{"formula": "Fe3Ge", "sg": "Fm-3m, No. 225", "observed": "saturation moment per atom 1.323 μB (saturation magnetisation)", "xc": "HSE06 hybrid DFT", "remark": "doubtful: the run may have ended in a false, metastable or unconverged electronic or spin state", "magnetic moment per atom [μ_B/atom]": 2.13}
{"formula": "MgBe4CdTe6", "sg": "P3, No. 143", "xc": "GGA-PBEsol", "εs": 9.2}
{"formula": "rhombohedral double perovskite Ba2BiTaO6", "xc": "r2SCAN meta-GGA", "a-axis lattice constant [Å]": 6.094, "c [Å]": 14.72, "mass per unit volume [g/cc]": 8.005, "⟨dNN⟩ [Å]": 2.177, "smallest first-neighbour distance of oxygen [Å]": 1.995, "longest O bond length in the first coordination shell [Å]": 1.995}
{"formula": "MgPb3SnS5", "sg": "R3m, No. 160", "case": "under uniaxial strain of -2.4% in the [0001] direction", "xc": "GGA-PBEsol", "lowest q = 0 optical phonon frequency ν_opt (minus sign if imaginary) [cm⁻¹]": 36.83}
{"formula": "TeOBr2", "sg": "Pca21, No. 29", "xc": "DFT-LDA", "calculated smallest direct gap [eV]": 1.792}
{"formula": "copper(I) dicyanamide", "sg": "Cmcm, No. 63", "case": "biaxially strained by -1% in the (010) plane", "xc": "DFT-LDA", "remark": "doubtful: it relaxed to a cell whose proportions differ from the given one's by over 8%", "average volume per atom [A^3/atom]": 11.9}
{"formula": "HfSn2S6", "sg": "P-3m1, No. 164", "xc": "r2SCAN+D3(BJ)", "calculated E_gap [eV]": 1.49}
{"formula": "Hf2AlN", "sg": "R-3m", "xc": "GGA-PBEsol", "electron-phonon resistivity at 300 K [uOhm cm]": 21.9}
{"formula": "CaCuAl", "sg": "I4/mmm, No. 139", "xc": "GGA-PBEsol", "direction-averaged resistivity scaling figure of merit (ρ0λ) [10⁻¹⁶ Ω m²]": 18.00, "basal-plane ρλ [10⁻¹⁶ Ω m²]": 12.72, "c-axis resistivity–mean free path product [10⁻¹⁶ Ω m²]": 106.1, "total-energy difference E − E_P-62m [meV per atom]": 6.49, "νH": 0.234, "longitudinal acoustic velocity (polycrystalline average) [km/s]": 5.333}
{"formula": "Pt3VSe2Te6", "sg": "P3m1, No. 156", "xc": "DFT-LDA", "magnetic moment per atom [μ_B/atom]": 0.00}
{"formula": "SnWS4", "sg": "P2/m, No. 10", "xc": "r2SCAN+rVV10", "average volume per atom [A^3/atom]": 21.2}
{"formula": "Lu2AsBi", "sg": "R-3m, No. 166", "case": "biaxially strained by +2.4% in the (0001) plane", "xc": "OFR2", "calculated E_gap [eV]": 0.00}
{"formula": "HfTeSe", "sg": "C2/m", "case": "at 2 GPa", "xc": "r2SCAN+D3(BJ)", "DOS near EF (about ±0.2 eV) [states/eV per atom]": 0.074}
{"formula": "BaAlGaSe4", "sg": "Ama2, No. 40", "case": "under uniaxial strain of -3% in the [001] direction", "xc": "HSE06 hybrid DFT", "calculated smallest direct gap [eV]": 3.523}
{"formula": "ScPd5Si", "sg": "P4/mmm, No. 123", "xc": "HISS", "calculated E_gap [eV]": 0.00}
{"formula": "Mn3VSe8", "sg": "P-3m1, No. 164", "xc": "rVV10", "heat of formation [eV/atom]": -0.48}
{"formula": "ScAl2F9", "sg": "P-3m1, No. 164", "xc": "EV93", "remark": "doubtful", "hole eff. mass (directional harmonic avg.) [mₑ]": 2.902}
{"formula": "K2LiGaF6", "sg": "Fm-3m, No. 225", "xc": "r2SCANh", "calculated smallest direct gap [eV]": 8.637}
{"formula": "2H-NbS2", "sg": "P63/mmc", "case": "+2.4% biaxial strain in the (0001) plane", "observed": "unstrained NbS2 (3-layer polytype, R3m): highest zone-centre phonon 450 cm⁻¹ (Raman spectroscopy)", "xc": "BEEF-vdW", "remark": "without LO-TO splitting", "highest phonon wavenumber at q = 0 (without LO–TO splitting) [cm⁻¹]": 365}
{"formula": "LiScNiSn", "sg": "F-43m", "xc": "DD-RSH-CAM", "calculated E_gap [eV]": 0.39}
{"formula": "CdN6", "sg": "C2, No. 5", "xc": "HSE06 hybrid DFT", "calculated E_gap [eV]": 3.37}
{"formula": "Zr2TiAu", "sg": "P4/mmm, No. 123", "case": "biaxially strained by -0.8% in the (100) plane", "xc": "r2SCAN meta-GGA", "c [Å]": 8.016, "mass per unit volume [g/cc]": 8.923, "⟨dNN⟩ [Å]": 2.991, "smallest first-neighbour distance of gold [Å]": 2.986, "longest Au bond length in the first coordination shell [Å]": 3.175, "out-of-plane strain ε⊥ for the (100) orientation [%]": 0.783}
{"formula": "rock-salt GaN", "sg": "Fm-3m", "case": "-2% uniaxial strain along [001]", "observed": "unstrained GaN (zincblende, wurtzite): density 6.1 g/cm³ (300 K)", "xc": "r2SCAN meta-GGA", "mass per unit volume [g/cc]": 7.423, "⟨dNN⟩ [Å]": 2.070, "smallest first-neighbour distance of nitrogen [Å]": 2.070, "longest N bond length in the first coordination shell [Å]": 2.127, "average lateral strain [%]": 0.692}
{"formula": "RuRhPtAl3", "sg": "Amm2, No. 38", "case": "biaxially strained by +1.5% in the (001) plane", "xc": "HSE06 hybrid DFT", "average volume per atom [A^3/atom]": 13.6}